Computed values

* In2 P2 Zn1 in Cm: r²SCAN+rVV10 volume per atom 26.8 Å³/atom
* B4 P4 W9 in P-4m2: DFT (r2SCAN) volume per atom 12.6 Å³/atom
* Bi1 Cl3 Li4 S2 in R-3m: hybrid DFT (HSE06) theoretical direct gap E<sub>g</sub>^dir 2.56 eV
* PbCoF6 in C2/m: r²SCAN+U E<sub>form</sub> -2.20 eV atom⁻¹
* Cs1 O1 Rb1 in Pnma: r²SCAN+rVV10 magnetic moment per atom 0.00 μB per atom
* Ba1 Cu1 N1 in C2/c: r²SCAN+rVV10 rigidity modulus 23 GPa, tensile modulus 62 GPa
* Cd3GaSb3 in P21/c: r²SCAN+rVV10 magnetic moment per atom 0.00 μB per atom
* Be2 N2 Ti5 Zr1 in Amm2: DFT (r2SCAN) bulk modulus B 157 GPa
* Al1 H1 O2 in Pmn2<sub>1</sub>: HSE06+D3 volume per atom 6.9 Å³/atom; vs lab value: volume 7.05 Å³/atom (diffraction)
* Co1 O3 Pt1 in Cmmm: r²SCAN+U crystallographic density D<sub>x</sub> 9.11 g/cc
* Ti2WB6 in P6/mmm: DFT (PBE) theoretical band gap 0.00 eV
* MnCuZn in Imma: DFT (PBE) maximum magnetic moment on an individual atom 3.75 μB, magnetisation μ<sub>0M</sub> 0.00 T, absolute value of the spin polarization at E<sub>F</sub> 0.0 %, magnetic energy difference ΔE = E<sub>other</sub> − E<sub>FM</sub> (lowest-energy other order) -269 meV per magnetic atom
* Fe3 Mo2 O11 Tl2 in C2: DFT (r2SCAN) E<sub>form</sub> -1.69 eV atom⁻¹
* As1 Cl4 Hg4 in C2/m: r²SCAN+rVV10 E<sub>form</sub> -0.65 eV atom⁻¹
* Sb1 Se2 Th1 in P-3m1: r²SCAN+rVV10 theoretical band gap 0.78 eV
* Bi1 Mg3 Sb1 in P3m1: r²SCAN+rVV10 magnetic moment per atom 0.00 μB per atom
* Br1 In1 S1 in P3m1: r²SCAN+rVV10 exfoliation energy 14.0 meV Å⁻²
* La6PdI10 in P-3m1: r²SCAN+rVV10 E<sub>form</sub> -1.54 eV atom⁻¹
* F6 Fr1 Ti2 in C2/c: r²SCAN+U magnetic moment per atom 0.33 μB per atom
* S1 Se2 V2 in C2/m: DFT (r2SCAN) E<sub>form</sub> -1.04 eV atom⁻¹
* Li1 Mn3 N1 in Pm-3m: DFT (r2SCAN) magnetic moment per atom 0.00 μB per atom
* Ag1 P2 in P2<sub>1</sub>/c: hybrid DFT (HSE06) volume per atom 19.0 Å³/atom; vs lab value: volume 18.76 Å³/atom (diffraction)
* Pd1 Rb2 Se2 in Immm: r²SCAN+rVV10 volume per atom 28.8 Å³/atom
* As2 Ni1 O6 Ti1 in R3: r²SCAN+rVV10 maximum magnetic moment on an individual atom 1.62 μB, magnetisation μ<sub>0M</sub> 0.00 T, magnetic energy difference ΔE = E<sub>other</sub> − E<sub>FM</sub> (lowest-energy other order) -3 meV per magnetic atom